Simulation summary

compound  symmetry  expt.  theory  remark  result
BaNbO8P2  C2/m, #12  -  hybrid DFT (HSE06)  -  calculated minimum direct energy gap 2.36 eV
copper aluminum selenide  R3m, #160  CuAlSe2 (I-42d): band gap = 2.65 eV; CuAlSe2 (chalcopyrite, I-42d): band gap = 2.7 eV (direct)  hybrid DFT (HSE06)  -  calculated minimum direct energy gap 0.22 eV; calculated fundamental gap including spin–orbit effects 0.17 eV; calculated minimum direct band gap with spin-orbit coupling 0.17 eV
K2BaFeO4 (potassium barium iron oxide)  I-4, #82  -  hybrid DFT (HSE06)  -  calculated minimum direct energy gap 3.13 eV
BiMgF5 (bismuth magnesium fluoride)  P21/c, #14  -  hybrid DFT (HSE06)  -  calculated minimum direct energy gap 6.50 eV; calculated fundamental gap including spin–orbit effects 5.88 eV; calculated minimum direct band gap with spin-orbit coupling 5.97 eV
Sm2Si2O7  P-1  -  hybrid DFT (HSE06)  4f levels left out  calculated minimum direct energy gap 6.97 eV
farringtonite tribasic magnesium phosphate  -  -  GW (G0W0 from r2SCAN)  -  calculated minimum direct energy gap 8.98 eV; Z factor at the valence band edge 0.82; quasiparticle renormalization factor Z at the CBM 0.88
GaMo4S4Se4  F-43m, #216  -  hybrid DFT (HSE06)  -  calculated minimum direct energy gap 0.99 eV
Ge2O6Zr  C2/c, #15  -  GW (G0W0 from r2SCAN)  -  calculated minimum direct energy gap 7.08 eV; Z factor at the valence band edge 0.78; quasiparticle renormalization factor Z at the CBM 0.84; calculated fundamental gap including spin–orbit effects 7.08 eV; calculated minimum direct band gap with spin-orbit coupling 7.08 eV